GW (G0W0 from PBEsol) predicts that Mg2ZrTiO6 (No. 146) ((11-20) in-plane biaxial strain of +1.2%) has a calculated smallest direct gap of 5.789 eV.
SevenNet-l3i5+D3(BJ) (machine-learned potential) gives Si20H46N2O2Zn2 (No. 2) (remark: doubtful: it relaxed to a cell whose proportions differ from the given one's by over 8%; without LO-TO splitting) a highest-frequency Γ mode without LO–TO splitting of 2263 cm⁻¹.
PBEsol gives Ni2SiO4 spinel (at 10 GPa) a harmonic mean of the directional hole effective masses of 1.448 m_0 and a maximum atom-resolved spin moment of 1.545 Bohr magnetons. As measured, Ni2SiO4 (Pnma) at ambient pressure has an ordered moment of 2.03 μB (for Ni, 2 K, neutron powder diffraction).
SevenNet-l3i5 (machine-learned potential) gives MoCo3Si2 (No. 123) a ΔEf of -0.4 eV/atom.
HSE03 predicts that hexagonal InGaO3 has a calculated smallest direct gap of 3.216 eV. When InGaO3 (β-Ga2O3 type, C2/m) is measured, the band gap is 3.3 eV (approximate).
MACE-MPA-0 (machine-learned potential) gives Mo3CAs (No. 63) (+1.5% biaxial (001) strain at constant perpendicular cell length) an energy relative to the unstrained structure of 7.461 meV per atom and an average in-plane stress (tensile positive) of 5.761 GPa.
HSE06 gives L12 VCo3 ((111) in-plane biaxial strain of +1%) a calculated energy gap of 0.0 eV.
PBEsol predicts that Hg8Cd2SeS5Te4 (Cm) has a ⟨dNN⟩ (Hg site, 6-fold coordination) of 3.049 angstrom.